We ran MS2 on Ba2SnI6 [No. 12] (lattice parameters set to Sr2SnI6 values) and found that its calculated lowest direct band-gap energy E_dir is 2.615 eV.
We ran GW (G₀W₀@HSE06) on RbBa2TaO5 [No. 71] (under biaxial strain of -1.6% in the (010) plane) and found that its calculated lowest direct band-gap energy E_dir is 5.285 eV.
When Cd4Zn3S5Te2 [No. 160] (under biaxial strain of +0.5% in the (0001) plane) is calculated with DFT-HSE06, the calculated lowest direct band-gap energy E_dir is 0.533 eV, the strain energy is 0.387 meV per atom and the ⟨σ_∥⟩ (tension positive) is 0.477 GPa.
When GeS [No. 166] is calculated with HSEsol+SOC, the calculated lowest direct band-gap energy E_dir is 0.728 eV. When GeS (Pnma) is measured, the smallest direct gap is 1.7 eV (single crystal, 20 K, photoreflectance).
When Zn4SeTe3 [No. 156] is calculated with revTPSS, the calculated lowest direct band-gap energy E_dir is 0.832 eV.
When WN2 [No. 227] ((001) in-plane biaxial strain of +3.6%, no out-of-plane cell relaxation) is calculated with DFT-HSE06, the calculated lowest direct band-gap energy E_dir is 1.091 eV.
We ran DFT-r2SCAN on Cd2Hg2ZnTe5 [No. 44] and found that its calculated lowest direct band-gap energy E_dir is 0.445 eV.
We ran DFT-HSE06 on Mg2HgZnTe4 [Pmm2] (on the lattice of Cd2HgZnTe4) and found that its calculated lowest direct band-gap energy E_dir is 1.720 eV.